Simulation summary

| Compound | Space group | Case | expt. | Theory | Remark | Result |
|---|---|---|---|---|---|---|
| TaScS2 | P-6m2 | - | - | PBEsol | - | average volume per atom 19.3 Å³/atom |
| cristobalite-type BAsO4 | I-4 | +1% biaxial strain in the (001) plane | unstrained BAsO4 (I-4): volume 11.26 Å³/atom (diffraction) | MACE-MPA-0 (machine-learned potential) | - | average volume per atom 12.5 Å³/atom |
| hcp La | - | -0.75% biaxial strain in the (10-10) plane | - | WC | - | electronic density of states near the Fermi level (within about 0.2 eV) 1.855 states/eV per atom |
| antifluorite Be2C | - | - | - | PBEsol | without LO-TO splitting | ω_max(Γ) 712 cm-1 |